Formula; Space group; System; Method; Result; lab value
zinc-blende BP; F-43m; -; PET-OMAD-S (machine-learned potential); "VRH shear modulus G 133.5 GPa; isotropic Young's modulus in the Voigt–Reuss–Hill (VRH) scheme 313.1 GPa; single-crystal elastic constant C11 299.9 GPa; single-crystal elastic constant C12 89.21 GPa; single-crystal elastic constant C44 156.4 GPa; νH 0.173"; shear modulus 157 GPa (polycrystal, derived from nanoindentation modulus and X-ray bulk modulus), Young's modulus 324 GPa, C11 315 GPa (cubic, single crystal, 298 K), C12 100 GPa (zincblende, 298 K, Brillouin scattering), C44 160 GPa (zincblende, 298 K, Brillouin scattering), Poisson's ratio 0.19
GeO2; Pa-3; constrained to the RuO2 lattice; r2SCAN meta-GGA; "VRH shear modulus G 117.7 GPa; isotropic Young's modulus in the Voigt–Reuss–Hill (VRH) scheme 288.6 GPa; single-crystal elastic constant C11 323.1 GPa; single-crystal elastic constant C12 101.7 GPa; single-crystal elastic constant C44 122.6 GPa"; "unstrained GeO2 (amorphous): shear modulus 18.7 GPa (glass, listed for glass transition range); unstrained GeO2 (amorphous, vitreous): Young's modulus 43.3 GPa (298 K)"
rock-salt YSe; Fm-3m; -; PET-OMat-S (machine-learned potential); "VRH shear modulus G 17.05 GPa; isotropic Young's modulus in the Voigt–Reuss–Hill (VRH) scheme 47.52 GPa; single-crystal elastic constant C11 179.3 GPa; single-crystal elastic constant C12 22.34 GPa; single-crystal elastic constant C44 1.20 GPa"; -
Cu2GaInO4; P-3m1; -; MACE-MPA-0 (machine-learned potential); "VRH shear modulus G 43.82 GPa; isotropic Young's modulus in the Voigt–Reuss–Hill (VRH) scheme 118.1 GPa; single-crystal elastic constant C11 176.9 GPa; single-crystal elastic constant C12 83.61 GPa; single-crystal elastic constant C13 87.25 GPa; single-crystal elastic constant C33 336.9 GPa"; -